Computed values

CaCu5-type LaCo$_{5}$; LAK; volume per atom 16 Å3/atom [expt.: volume = 14.96 Å³/atom (diffraction)]